Simulation summary

According to PET-OMAD-S (machine-learned potential), AlIn3SbP3 (Pm) has a mean atomic volume of 26.0 A^3/atom.

According to PBEsol, Mg3HgS4 (P-43m) (-2.25% uniaxial strain along [001]) has an energy difference ΔE with respect to the unstrained lattice of 0.934 meV/atom and an axial stress under uniaxial loading (tensile positive) of -0.551 GPa.

At the HSE06 level, MgY2Ni2 (Immm) (at 1.5 GPa) (remark: without LO-TO splitting) shows a top zone-centre optical mode of 276 cm⁻¹.

According to PET-OMat-S (machine-learned potential), Nb2ZrN3 (P4/nmm) has a heat of formation of -1.23 eV/atom.

Measurements on unstrained V2CaO6 (C2/m) find a static permittivity of 10.2 (powder, microwave dielectric measurement). According to r2SCAN, V2CaO6 (C2/m) (under uniaxial strain of +1% in the [001] direction, other dimensions fixed) has an εs of 11.2.

At the PBEsol level, HfSi7 (Fm-3m) shows a DOS near EF (about ±0.2 eV) of 0.381 states/eV per atom.

As measured, unstrained C (diamond, Fd-3m) has a band gap of 5.3 eV (0 K). According to MS2, C (R-3m) (+3.6% shear strain between [1-100] and [0001]) has a computed VBM–CBM gap of 0.00 eV.

At the PBEsol level, Sn4Ga2Co2SrBa (Amm2) shows an elastic Debye temperature θD of 243.6 K.

At the r2SCAN+SOC level, HfAu2Ga (P4/mmm) shows a mean atomic volume of 18.0 A^3/atom.

Measurements on GeTe (distorted rock salt, R3m) find a band gap of 0.6 eV. According to LDA, GeTe (P63/mmc) has a computed VBM–CBM gap of 0.00 eV.

According to PET-MAD-S 1.6 (machine-learned potential), PtCsH2 (Cmcm) has a heat of formation of -0.35 eV/atom.

In the lab, NaScO2 (R-3m) shows a volume of 11.77 Å³/atom (diffraction). According to PBEsol, NaScO2 (I41/amd) has a mean atomic volume of 11.2 A^3/atom.

At the rMS-RPBEl level, Sc3MgO (Pmmm) shows a computed VBM–CBM gap of 0.00 eV.

At the r2SCAN+D3(BJ) level, Ga3K3S3Te2Se (P31m) shows a DOS near EF (about ±0.4 eV) of 0.784 states/eV per atom.

According to PBEsol, ordered In0.5Ga0.5N (P3m1) (under 6 GPa) has a mean atomic volume of 12.9 A^3/atom.

According to r2SCAN, Cs6B2AsP3 (P1) (remark: doubtful: two programs disagree under PBEsol) has an average electron effective mass of 0.64 m_e.

According to r2SCAN+D3(BJ), Pt3TeS2Se3 (Cm) has a computed VBM–CBM gap of 0.00 eV.

According to CAM-B3LYP, Ga3AlP4 (P-43m) has a computed minimum direct energy gap of 5.009 eV.

At the r2SCAN level, Al2AsSb (P-4m2) (-0.5% uniaxial strain along [110]) shows a mean atomic volume of 26.0 A^3/atom.

According to r2SCAN+D3(BJ)-ATM, CdBa2TeO6 (R-3) (under biaxial strain of +2.4% in the (0001) plane) has a mean atomic volume of 15.0 A^3/atom.

According to PBEsol, zinc-blende HgS has an average lattice thermal conductivity at 300 K of 1.650 W/m-K and an average κL at 300 K (isotopically pure) of 1.655 W/m-K.

At the PET-MAD-S 1.6 (machine-learned potential) level, Mg5CaP4 (P-3m1) shows a Hill shear modulus of 38.83 GPa, an E_Hill of 96.06 GPa, a C11 of 124.9 GPa, a C12 of 44.57 GPa, a C13 of 28.34 GPa and a C33 of 101.3 GPa.

In experiments on SiO2 (C2221), the volume is 15.08 Å³/atom (diffraction). According to PET-OMat-S (machine-learned potential), SiO2 (C222_1) has a mean atomic volume of 15.6 A^3/atom.

At the BEEF-vdW level, Ta4ZrHf3N4 (I4mm) shows a mean atomic volume of 14.4 A^3/atom.